Nb5CoRu5Pt (Imm2) by HSE => volume 15.1 Å³ per atom
ZrTiGeSi3 (C2), +3.6% uniaxial strain along [001] by DFT-LDA => volume 15.5 Å³ per atom
tetragonal GaNi5As (P4/mmm, no. 123) by SevenNet-0 (machine-learned potential) => bulk modulus 189 GPa
InMnVF6 (P312) by r²SCAN => largest spin moment on one atom 4.597 μB
tetragonal In3Cu12Fe (P4/mmm, no. 123), +1.5% uniaxial strain along [100] by HSE12s => net moment 0.21 μB per atom
trigonal Zn2TlRbSb2 (P-3m1, no. 164) by r²SCAN => shear modulus (Hill average) 19.52 GPa, Young's modulus (Hill average) 48.38 GPa, elastic constant C11 83.63 GPa, elastic constant C12 29.44 GPa, elastic constant C13 13.19 GPa
monoclinic GeClBr (C2/m, no. 12) by r2SCAN+rVV10 => lattice constant a 12.16 Å, lattice constant b 3.902 Å, lattice constant c 7.408 Å, density 3.610 g/cm³, mean distance to the nearest neighbour 2.463 Å, β of the conventional cell 100.2 °
hexagonal TiO2 (P6222, no. 180) by GW (G0W0 from r2SCAN) => theoretical smallest direct gap 5.935 eV [observed: TiO2 (anatase, I41/amd): smallest direct gap = 3.5 eV]
Co7Pd (P-6m2), +1% biaxial strain in the (10-10) plane by MEAM (force field) => energy relative to the unstrained cell 2.989 meV/atom, mean in-plane stress, positive in tension 3.988 GPa
hexagonal AgCaAs (P-6m2, no. 187) by WC => volume 22.6 Å³ per atom [observed: AgCaAs (P-62m): volume = 21.32 Å³/atom (diffraction)]
Fe2NiB (I-4), +4.5% uniaxial strain along [100] by r²SCAN (remark: doubtful: the cells may differ in a second way, such as a distortion that only some of them made, so their differences needn't come from the stated change) => net moment 1.34 μB per atom
Cd3HgSe2Te2 (Amm2) by GAM => median energy of the optical transitions 3.394 eV